Simulation summary

HISS+SOC gives barium niobium oxide (BaNb2O6) [C2/m] (-1.6% strain applied along the [001] axis) a theoretical band gap of 5.82 eV. In experiments on unstrained BaNb2O6 (C2221), the band gap is 3.77 eV (powder, diffuse reflectance).
HSE06 gives MoMgZn2 intermetallic [P4/mmm] (keeping the MoAgZn2 lattice) a theoretical band gap of 0.00 eV.
r2SCAN predicts that MgPbSn4Se6 [P2/m] (+2.4% shear strain between [001] and [010]) (remark: without LO-TO splitting) has a highest zone-center phonon frequency of 199 cm-1.
r²SCAN+D3(BJ) gives HfS4Se2Sn2 [Cm] (+1.2% (001) biaxial strain) (remark: without LO-TO splitting) a highest zone-center phonon frequency of 322 cm-1.